Crystal	Symmetry	Case	Functional	Remark	Result	measured
Ta₇Mo₂Ga₃ intermetallic	P4₂/mmc	(001) face	r²SCAN	-	vacuum work function 4.00 eV	-
oxygen monofluoride (OF)	C2	(31-1) face	r2SCAN+rVV10	may be polar	surface energy 0.17 J m-2	-
NiMn₅N₅ (nickel manganese nitride)	C2/m	-	r²SCAN	-	maximum local magnetic moment 3.35 μ_B; saturation magnetization 0.34 T; absolute spin polarisation at the Fermi level 6 %; energy change from FM to the most stable non-FM ordering -217 meV per magnetic atom	-
silicon dioxide (SiO₂)	C2/c	-	a learned potential, harmonic, on a structure that the potential relaxed and DFT didn't	-	wavenumber of the lowest-lying q = 0 optical phonon computed with an ML potential (negative for an unstable mode) 85 cm^-1; maximum phonon frequency at Γ from a machine-learned interatomic potential (no NAC) 1261 cm^-1; minimum phonon frequency over cell-doubling q-points with a machine-learned interatomic potential (negative values denote imaginary frequencies) 57 cm^-1; most negative phonon frequency (MLIP, 0 if no imaginary modes) 0 cm^-1; highest phonon frequency from a machine-learned interatomic potential 1292 cm^-1; MLIP-predicted mean phonon wavenumber 575 cm^-1	SiO2 (rutile (stishovite), P42/mnm): highest zone-centre phonon = 967 cm⁻¹ (Raman scattering)
CoFe₂As₂P₄	P-1	(001) face, nonmagnetic calculation	r²SCAN	-	vacuum work function 5.07 eV	-
Ag4CdSi2Te7	C2	-	r²SCAN	-	total magnetic moment per atom 0.00 Bohr magnetons per atom	-
Hf₅Si₃B	P6₃/mcm	(0001) face	PBEsol	-	surface energy 2.32 J m-2	-
Ba₂CuBi intermetallic	Fm-3m	-	r2SCAN+rVV10	-	shear modulus μ 16 GPa; modulus of elasticity 40 GPa	-
w-boron nitride	-	-	HSE06	-	calculated band gap Eg 6.52 eV	BN (hexagonal layered, P63/mmc): band gap = 6.08 eV (two-photon excitation spectroscopy)
Pt₅Te₆ (platinum telluride)	R-3m	-	r2SCAN+rVV10	-	V/N 23.5 Å³/atom	-
KInBr₂ (potassium indium bromide)	Cmcm	-	HSE06+D3	-	V/N 32.6 Å³/atom	-
Sr₂RhVO₆ (strontium rhodium vanadium oxide)	I4/m	-	r2SCAN+U, of the electrons alone, at long wavelengths	-	optical birefringence 0.021; refractive index n 3.260	-
CoF2	Pa-3	(111) surface	r²SCAN	-	surface energy 0.62 J m-2	-
Ca₂PbS₃ (calcium lead sulfide)	Cmcm	-	r2SCAN+rVV10	-	electron DOS mass 1.03 m₀; m*_DOS,h 1.27 m₀; minimum energy separation to the next conduction band for states near the CBM 0.00 eV; minimum directional electron effective mass 0.15 m₀; heaviest principal electron mass 3.91 m₀; abs(Ec↑ − Ec↓) 0.00 eV	-
Ca4ScN3	R-3m	-	r²SCAN	-	total magnetic moment per atom 0.00 Bohr magnetons per atom	-
Ga₂OF₄	P2₁/c	temperature: 300	HSE06	-	lattice part of the thermal conductivity parallel to c at 300 K (Boltzmann transport theory, HSE06 hybrid DFT) 4.83 W/mK	-
MgMnF₄ (magnesium manganese fluoride)	Cmmm	temperature: 300	Boltzmann equation in PET-OMat, on a structure that the potential relaxed and DFT didn't	-	average lattice thermal conductivity at 300 K from the Boltzmann transport equation with a machine-learned potential 9.63 W/mK; κph at 300 K along the most thermally conductive direction, from the BTE using a machine learning potential (MLP) 12.93 W/mK; MLIP-BTE phonon thermal conductivity at 300 K, minimised over all directions 7.31 W/mK; κL anisotropy (max/min) at 300 K from the phonon BTE with an ML potential 1.77; MLIP-BTE average κ_lat at 300 K with no isotope scattering 9.66 W/mK; MLIP-predicted mean relative line width of the phonon modes at 300 K from the Peierls-Boltzmann equation 2.33 %	-
PdIn intermetallic	P2₁3	-	r2SCAN+rVV10	-	crystallographic density Dx 10.43 g/cm³; ΔE vs. competing phases -8 meV atom⁻¹; E_coh per atom 4.13 eV/atom; total density of states (TDOS) at EF 0.32 per eV per atom	-
Nb₂Co₂InBi intermetallic	I-42d	temperature: 900, bands: hse06, carriers: electrons, doping: 19	AMSET without the carriers' screening of phonons (r2SCAN's bands fitted to HSE06's, with spin-orbit coupling)	-	μe (AMSET, 900 K) 18 cm2/V·s; electron drift mobility along the second-best axis at T = 900 K from AMSET 18 cm2/V·s; relative contribution of polar optical phonons to electron scattering in the pure crystal at 900 K 92 %; Fröhlich scattering rate for electrons in the pristine material at 900 K 76.0 per ps; electron mobility at n = 10¹⁹ cm⁻³ and 900 K (AMSET) 17 cm2/V·s; electrical conductivity at an electron concentration of 10¹⁹ cm⁻³ and 900 K (AMSET) 28 S/cm	-
columbite-type nickel niobate	-	-	r2SCAN+U	-	crystallographic density Dx 5.63 g/cm³; ΔE vs. competing phases 37 meV atom⁻¹	-
Be₂GeO₄	Pnnm	-	r2SCAN, quasi-harmonic to first order	-	average linear CTE at 300 K (r2SCAN) 7.4 ppm/K; linear thermal expansivity α averaged from 300 K to 1000 K using the r2SCAN meta-GGA 9.9 ppm/K; average Grüneisen parameter at 300 K (r2SCAN) 1.53; r2SCAN thermal pressure coefficient at 300 K 4.76 MPa/K	-
Hf5IrBi2	I4/mcm	-	r2SCAN, with independent particles	-	extinction coefficient κ of the film at a wavelength of 193 nm 2.54; n (film, λ = 193 nm) 1.97; thickness for OD 3 at 193 nm 41 nm	-
ZnSnO₂ (zinc tin oxide)	Cmc2₁	-	r2SCAN+rVV10, without spin-orbit coupling, at 300 K	-	electron DOS mass 0.85 m₀; m*_DOS,h 1.62 m₀	-
La₂Pd₂O₅ (lanthanum palladium oxide)	P4₂/m	-	r2SCAN with the gap of HSE06, with independent particles	-	extinction coefficient κ of the film at a wavelength of 193 nm 0.98; n (film, λ = 193 nm) 2.24	-
ZrRuRhAl intermetallic	F-43m	-	Meep, on r2SCAN	a lower bound	polarization extinction ratio (PER) of the wire grid at 365 nm 67.6 dB	-
VNb₃Al₈Li₄N₁₆	P2₁	-	r²SCAN	-	total magnetic moment per atom 0.00 Bohr magnetons per atom	-
fluorite-type copper dialuminide	-	(110) face	r²SCAN	-	vacuum work function 4.61 eV	-
CaNiC (calcium nickel carbide)	P4₂/mmc	(101) face	r²SCAN	-	surface energy 1.37 J m-2	-
magnesium cyanamide (MgCN₂)	R-3m	-	r²SCAN	-	high-frequency dielectric constant ε∞ 3.21; min ω_opt(Γ) 260 cm^-1; maximum zone-center phonon frequency with LO-TO splitting 2284 cm^-1	-
VO(SO4)	C2	temperature: 300	Boltzmann equation in r2SCAN+U	-	mean relative phonon linewidth at 300 K (r2SCAN+U) 1.2 %; coherence fraction κC/κL at 300 K (r2SCAN+U, BTE) 5.69 %	-
Cs₂RbBiTe₃ (cesium rubidium bismuth telluride)	P2₁3	(100) face	r2SCAN+rVV10	-	surface energy 0.23 J m-2	-
SnAs₂S₂	R-3m	-	HSE06	-	calculated minimum direct energy gap 1.31 eV	-